pentatitanium trisilicide (P6_3/mcm) by RPBE -> compression modulus 133 GPa; vs experiment: bulk modulus 140 GPa (single crystal, Hill average of elastic constants measured by resonance)
tetragonal trinickel phosphide by r²SCANh -> elastic stiffness coefficient c33 304 GPa, elastic stiffness coefficient c44 73.0 GPa, elastic stiffness coefficient c66 84.4 GPa
rhombohedral trinickel disulphide by PBE+D3 (remark: D3 may have made this false) -> ΔEf -0.4 eV/atom; vs experiment: formation enthalpy -47.5 kcal/mol (298 K, H2-H2S equilibrium)
cubic trihafnium tetranitride (I-43d) by r²SCAN+rVV10 -> a-axis lattice constant 6.686 Å; vs experiment: a = 6.702 Å (powder)
spinel mercury thiochromite by AM05 -> magnetic moment per atom 0.9 μB per atom; vs experiment: saturation moment per atom 0.764 μB (spinel)
Cu2SnS3 (Cc) by PBE+D3 -> volume 20 Å³/atom; vs experiment: volume 20.06 Å³/atom (293 K, diffraction)
thallium tetrathiophosphate (Pnma) by HSE06 -> volume 29 Å³/atom; vs experiment: volume 26.53 Å³/atom (diffraction)
MgCu2-type ZrFe2 by B3LYP -> a-axis lattice constant 7.242 Å; vs experiment: a = 7.072 Å (C15 (MgCu2 type))